C2H8AtN [C2/m] was studied in HSE06+D3, where its mass per unit volume equals 2.991 g/cc, its average nearest-neighbor distance ⟨d_NN⟩ equals 1.199 Å, its lattice parameter along the a axis equals 10.94 Å, its unit-cell parameter b equals 9.978 Å, its c equals 5.511 Å and its lattice parameter β (conventional cell) equals 109.0 degrees.

C12H12N2O2 [P-1] (at 3 GPa) was studied in HISS+SOC, where its theoretical minimum vertical band gap equals 0.776 eV.

Nb6FeBi2 [P-62m] (-3% biaxial strain in the (11-20) plane) was studied in DFT-PBEsol, where its atomic volume equals 18 Å3/atom.

Within DFT-r2SCAN, Gd4BiSbO4 [P4/mmm, #123] is found to have an elastic stiffness c13 of 36.58 GPa, an elastic stiffness c33 of 115.8 GPa, an elastic stiffness c44 of 23.76 GPa, a largest on-site spin moment of 6.915 μB, a Poisson's ratio (Hill) of 0.296 and a longitudinal sound speed in the polycrystalline material of 3.809 km/s.

Within DFT-PBEsol, WZ indium arsenide is found to have an atomic volume of 28 Å3/atom. In the lab, InAs (F-43m) shows a volume of 27.79 Å³/atom (diffraction).

carbon diselenide [P42/mnm, #136] (+2.25% shear deformation between [110] and [001]) was studied in PBEsol+D3 (remark: doubtful), where its m_h* (harmonic average over directions) equals 0.956 m_e.

Within MACE-MPA-0 (machine-learned potential), Ba2GeO2S2 [P21/m] is found to have a G_H of 18.23 GPa, a Hill Young's modulus E_H of 46.92 GPa, a Poisson's ratio (Hill) of 0.287, a longitudinal sound speed in the polycrystalline material of 3.688 km/s, a v_t (polycrystal) of 2.016 km/s and a Debye temperature from elastic constants of 233.8 K.

Within DFT-PBEsol, HfFe5 [F-43m, #216] ((001) biaxial strain, ε = +1%) is found to have an atomic volume of 13 Å3/atom.